Calculated properties

With HSE06, we obtain for ZnBe2SeS2 in Cmc21 a volume of 17 Å³ per atom.
With r2SCAN, we obtain for Mg₁₁HgB₁₈O₃₉ in P3m1 a volume of 9 Å³ per atom.
Calculations on ScZr₃O₄ in Pm3̄m with r2SCAN yield a volume of 12 Å³ per atom.
Calculations on Ca₁₆Bi₁₂Sc₁₅NbS₂₀ in R3m with r2SCAN+rVV10 yield a volume of 23 Å³ per atom.
With r2SCAN+D4, we obtain for germanium disulfide (GeS₂) in P4₂/nmc a volume of 23 Å³ per atom. As measured, GeS2 (I-42d) has a volume of 22.88 Å³/atom (diffraction).
With r2SCANh, we obtain for AgCu₃TiTe₄ in P4̄3m a volume of 26 Å³ per atom.
Calculations on ilmenite-type zinc metagermanate with r2SCAN yield a volume of 10 Å³ per atom.
Calculations on CaCu₄P₂ in P4₂/mnm with r2SCAN yield a volume of 14 Å³ per atom.
With r2SCAN, we obtain for Ag8WSb7Te16 in R-3m a volume of 28 Å³ per atom.
With r2SCAN, we obtain for Cd7Te6S in R3m a volume of 34 Å³ per atom.
Calculations on RaAg₂GeS₄ in I4̄2m with HSE06 yield a volume of 25 Å³ per atom.
Calculations on Cd₅Sn₃Ge₂N₁₀ in Pna2₁ with r2SCAN yield a volume of 15 Å³ per atom.
Calculations on BaFeO₂ in P4₂/mmc with r2SCAN+U yield a volume of 16 Å³ per atom.
With r2SCAN+rVV10, we obtain for Pt₄Br₇F₉ in P1 a volume of 20 Å³ per atom.
With r2SCAN, we obtain for GaGeIr₂O₈ in Immm a volume of 10 Å³ per atom.
Calculations on AgAlSeS in P1 with r2SCAN+rVV10 yield a volume of 23 Å³ per atom.
Calculations on Pt₂Hf₇N₆ in P6₃/mmc with r2SCAN yield a volume of 13 Å³ per atom.
Calculations on Sc₅MgAl₄ in P4/mmm with r2SCAN yield a volume of 20 Å³ per atom.
Calculations on MgAu2SiTe4 in I-42m with r2SCAN+rVV10 yield a volume of 30 Å³ per atom.
Calculations on Rb₅SnF₄ in I4̄ with r2SCAN yield a volume of 27 Å³ per atom.
With r2SCAN+U, we obtain for NiTi(PO4)2 in Pnnm a volume of 11 Å³ per atom.
With r2SCAN, we obtain for Zr₁₂Au₄C₉Sb₆ in P3̄1m a volume of 18 Å³ per atom.
Calculations on CaZn3Ti4O12 in Im-3 with r2SCAN yield a volume of 10 Å³ per atom.
With HSE06, we obtain for Ba₄Sr₄Ca₄H₅F₁₉ in P4̄2m a volume of 17 Å³ per atom.
Calculations on RbKSn₂O₃ in R3̄m with HSE06 yield a volume of 23 Å³ per atom.
With r2SCAN+rVV10, we obtain for LaIrO₃ in Pnma a volume of 13 Å³ per atom.
Calculations on SrCa3Se4 in Pm-3m with r2SCAN+rVV10 yield a volume of 27 Å³ per atom.
Calculations on cesium telluride (Cs₂Te) in Pnma with r2SCAN+rVV10 yield a volume of 49 Å³ per atom.
With r2SCAN, we obtain for TlGa9(OH)10F20 in P-1 a volume of 9 Å³ per atom.
Calculations on Mn₄ScN₅ in Immm with PBEsol yield a volume of 9 Å³ per atom.
Calculations on CuGa₂O₃(OH) in P1 with r2SCAN+D4 yield a volume of 12 Å³ per atom.
With r2SCAN, we obtain for NaBiHf₂O₆ in R3 a volume of 13 Å³ per atom.